Computed values

calcium copper germanide Ca$_3$Cu$_4$Ge$_4$ [No. 71] by DFT-PBEsol → net magnetic moment μ 0.00 μ_B/atom
RbK3S4 [C2] by r2SCAN+rVV10 → net magnetic moment μ 0.00 μ_B/atom
MgLi$_2$GeO$_4$ [No. 14] by DFT-r2SCAN → net magnetic moment μ 0.00 μ_B/atom
intermetallic LiCa [No. 221] by DFT-PBEsol → net magnetic moment μ 0.00 μ_B/atom
intermetallic Na$_2$Ca$_2$Eu [No. 164] by r2SCAN+rVV10 (remark: the magnetic order is undecided) → net magnetic moment μ 0.00 μ_B/atom
Li5Si2BO8 [Pc] by DFT-r2SCAN → net magnetic moment μ 0.00 μ_B/atom
barium osmium phosphide BaOs$_2$P$_2$ [No. 139] by DFT-r2SCAN → net magnetic moment μ 0.00 μ_B/atom
AlNb$_2$GeSb$_2$ [No. 38] by DFT-r2SCAN → net magnetic moment μ 0.00 μ_B/atom
tungsten technetium germanide WTc$_2$Ge [No. 225] by r2SCAN+rVV10 → net magnetic moment μ 0.00 μ_B/atom
Hf$_2$As$_2$S$_7$ [No. 6] by r2SCAN+rVV10 → net magnetic moment μ 0.00 μ_B/atom
thorium protactinium arsenide ThPa$_3$As [No. 139] by DFT-r2SCAN → net magnetic moment μ 0.00 μ_B/atom
intermetallic Ti$_2$Sn$_3$ [No. 64] by DFT-r2SCAN → net magnetic moment μ 0.00 μ_B/atom
intermetallic EuGa$_2$Al$_2$ [No. 139] by DFT-r2SCAN → net magnetic moment μ 1.41 μ_B/atom; vs measured: saturation moment per atom = 1.4 μB (tetragonal ordered BaAl4-type, Al on 4d and Ga on 4e, single crystal, 1.8 K, magnetisation isotherms up to 7 T)
ZrAu2Hg [Fm-3m] by DFT-r2SCAN → net magnetic moment μ 0.00 μ_B/atom
zirconium iridium silicide Zr$_5$Ir$_3$Si [No. 193] by DFT-r2SCAN → net magnetic moment μ 0.00 μ_B/atom
IrOsThAsP [No. 129] by DFT (LDA) → net magnetic moment μ 0.00 μ_B/atom
radium dysprosium niobium oxide Ra$_2$DyNbO$_6$ [No. 225] by DFT-r2SCAN (remark: 4f moments left out) → net magnetic moment μ 0.00 μ_B/atom
intermetallic ReIr$_2$ [No. 139] by DFT-PBE → net magnetic moment μ 0.00 μ_B/atom
CaLa2PtGe2 [Pnma] by DFT-r2SCAN → net magnetic moment μ 0.00 μ_B/atom
GdOCl [No. 187] by DFT-r2SCAN → net magnetic moment μ 0.00 μ_B/atom
lithium tin selenide Li$_4$SnSe$_4$ [No. 62] by r2SCAN+rVV10 → net magnetic moment μ 0.00 μ_B/atom
ordered Mg$_{0.5}$Cd$_{2.5}$AsCl$_3$ [No. 164] by r2SCAN+rVV10 → net magnetic moment μ 0.00 μ_B/atom
vanadium zinc gallium nitride V$_2$ZnGaN [No. 156] by DFT-r2SCAN → net magnetic moment μ 0.00 μ_B/atom
intermetallic Rh$_6$Ir$_3$Au [No. 123] by DFT-PBEsol → net magnetic moment μ 0.00 μ_B/atom
sodium yttrium cadmium fluoride NaYCdF$_6$ [No. 143] by r2SCAN+rVV10 → net magnetic moment μ 0.00 μ_B/atom
intermetallic Zr$_2$ReRh [No. 225] by r2SCAN+rVV10 → net magnetic moment μ 0.00 μ_B/atom
RbAl(HPO3)2 [P-3m1] by DFT-r2SCAN → net magnetic moment μ 0.00 μ_B/atom
Be4GaAsTe4 [R3m] by r2SCAN+rVV10 → net magnetic moment μ 0.00 μ_B/atom
YOs2SiC [Cmcm] by DFT-r2SCAN → net magnetic moment μ 0.00 μ_B/atom
magnesium chloride MgCl$_2$ [No. 166] by HSE06+D3 → net magnetic moment μ 0.00 μ_B/atom
intermetallic WRe$_{47}$ [No. 189] by DFT-r2SCAN → net magnetic moment μ 0.00 μ_B/atom
intermetallic ZrNb [No. 221] by DFT-r2SCAN → net magnetic moment μ 0.00 μ_B/atom